Calculated properties

DFT (PBEsol) predicts that ordered Na0.8Li0.2Br (No. 139) has a hole mass (harmonic mean over directions) of 1.176 m_e, a shear modulus (Hill average) of 13.01 GPa, a Young's modulus (Hill average) of 32.80 GPa, an elastic constant C11 of 39.12 GPa and an elastic constant C12 of 19.98 GPa.
DFT (PBE) gives a sheet of GeSSe (remark: without LO-TO splitting) a top optical phonon of 360 cm-1.
MACE-MPA-0 (machine-learned potential) predicts that Al3LuO6 (No. 146) (constrained to the GaAl3O6 lattice) has a lowest optical phonon at the zone centre (negative if imaginary) of 164.9 cm⁻¹.
DFT (PBEsol) gives SbFeS3 (No. 161) a volume of 17.4 Å³/atom.
DFT-LDA gives ordered Hg0.5Zn0.5Se (No. 160) a density of 7.093 g/cm³, a mean distance to the nearest neighbour of 2.473 Å, a lattice constant a of 4.111 Å, a lattice constant c of 20.35 Å and a mean distance from the Se site to its 4 nearest neighbours of 2.531 Å.
MACE-MPA-0 (machine-learned potential) predicts that MoSiC2 (No. 186) (+2% biaxial strain in (0001), no Poisson relaxation) has an energy relative to the unstrained cell of 10.62 meV/atom and a mean in-plane stress, positive in tension of 7.133 GPa.
DFT (PBE) predicts that Ga3PAs2 (P3m1) (-0.75% biaxial strain in the (0001) plane) has a lowest optical phonon at the zone centre (negative if imaginary) of 56.16 cm⁻¹.
DFT-LDA predicts that Cu2AgNi (No. 3) has a volume of 12.2 Å³/atom.
DFT (PBE) gives Hf5N5O2 (No. 12) (+1.6% biaxial strain in (001), no Poisson relaxation) a mean distance to the nearest neighbour of 2.192 Å, a shortest distance from Hf to its first shell of neighbours of 2.126 Å and a longest distance from Hf to its first shell of neighbours of 2.384 Å.
PET-OMat-S (machine-learned potential) gives VSrEuO4 (No. 107) a lowest optical phonon at the zone centre (negative if imaginary) of 76.36 cm⁻¹.
DFT (PBE) gives WC-type TaN a density of states at the Fermi level of 0.031 states/eV per atom.
DFT (PBEsol) gives eta-Hf3N2 ((0001)-plane biaxial strain: +1%) a density of states within about 0.2 eV of the Fermi level of 0.333 states/eV per atom, an energy relative to the unstrained cell of 3.666 meV/atom and a mean in-plane stress, positive in tension of 4.262 GPa.
DFT (PBE) predicts that Zn3HgCdSe5 (No. 44) has a mean electron mass of 0.05 m_e.
DFT (PBEsol) predicts that In2Cs2Br3F3 (No. 160) ((0001)-plane biaxial strain: +3.6%) has a mean electron mass of 0.68 m_e.
SCAN predicts that C14 Cr2Ti (No. 194) (remark: doubtful: it includes the strain energy of another functional's geometry) has an energy of formation of -0.09 eV/atom.
DFT (PBE) gives a sheet of ScSbSeTe2 (remark: doubtful) an electron affinity of 4.72 eV.
DFT (PBEsol) gives ordered W3Ga0.5Al0.5 (No. 200) (+2.4% uniaxial strain parallel to [110]) a density of states within about 0.2 eV of the Fermi level of 0.401 states/eV per atom, an energy relative to the unstrained cell of 8.797 meV/atom and a uniaxial stress, positive in tension of 7.739 GPa.
DFT (PBEsol) gives L11 CuNi ((0001)-plane biaxial strain: -2.4%) a mean Fermi velocity of 3.769 10⁵ m/s, an energy relative to the unstrained cell of 18.90 meV/atom and a mean in-plane stress, positive in tension of -11.27 GPa.
GFN1-xTB (tight binding) predicts that MoSSe (No. 187) ((0001)-plane biaxial strain: +2%) (remark: doubtful: it relaxed to a cell whose proportions differ from the given one's by over 8%) has a lowest optical phonon at the zone centre (negative if imaginary) of 16.99 cm⁻¹.
SCAN predicts that IrRuO4 (No. 14) (remark: doubtful: it includes the strain energy of another functional's geometry) has an energy of formation of -1.02 eV/atom.
revTPSS predicts that B2 NiGa (Pm-3m) (on the lattice of NiAl) has a density of states within about 0.2 eV of the Fermi level of 0.419 states/eV per atom, a mean Fermi velocity of 7.459 10⁵ m/s, a shear modulus (Hill average) of 56.57 GPa, a Young's modulus (Hill average) of 154.2 GPa, an elastic constant C11 of 216.8 GPa and an elastic constant C12 of 172.9 GPa.
Experiment gives LiTaO3 (trigonal, R3c) a density of 7.45 g/cm³ (single crystal, 298 K). DFT (PBE) predicts that LiTaO3 (Pnma) has a density of 7.297 g/cm³, a mean distance to the nearest neighbour of 1.951 Å, a lattice constant a of 5.116 Å, a lattice constant b of 8.850 Å, a lattice constant c of 4.742 Å and a shortest distance from Ta to another atom of 1.919 Å.
Experimentally, Si0.5Ge0.5 (diamond-type random alloy, Fd-3m) has a highest zone-centre phonon of 490 cm⁻¹ (film, 300 K, Raman scattering). GFN1-xTB (tight binding) predicts that SiGe (R-3m) (remark: without LO-TO splitting) has a top optical phonon of 389 cm-1.
DFT (PBE) predicts that FeDyB4 (No. 55) has an energy of formation of -0.62 eV/atom.
HSE06 hybrid DFT gives InScO3 (No. 161) a theoretical band gap of 4.42 eV.
As measured, unstrained BaTeF6 (Fdd2) has a volume of 16.11 Å³/atom (diffraction). PET-OMat-S (machine-learned potential) gives BaTeF6 (No. 43) (-2% uniaxial strain parallel to [010]) a volume of 17.2 Å³/atom.
MACE-MPA-0 (machine-learned potential) gives NiCo2Si6 (No. 15) an energy of formation of -0.47 eV/atom.
MACE-MPA-0+D3(BJ) (machine-learned potential) predicts that AgAuO8Br2 (No. 160) (under 1.5 GPa) (remark: doubtful: it relaxed to a cell whose proportions differ from the given one's by over 8%) has a volume of 18.9 Å³/atom.
HSE06@PBE predicts that MgZnSnGeO6 (R3) (at 4 GPa) has a theoretical band gap of 4.32 eV.
DFT (PBE) gives AgFe (No. 123) (remark: without LO-TO splitting) a top optical phonon of 212 cm-1.
DFT (PBE) predicts that TaScGe4 (No. 22) (-0.8% uniaxial strain parallel to [100]) has a density of states within about 0.2 eV of the Fermi level of 0.352 states/eV per atom, an energy relative to the unstrained cell of 0.759 meV/atom and a uniaxial stress, positive in tension of -1.705 GPa.
r2SCAN meta-GGA gives VWO4 (No. 65) (NSP calculation) (remark: doubtful: it includes the strain energy of another functional's geometry) an energy relative to the ferromagnetic start of 539.3 meV per V atom.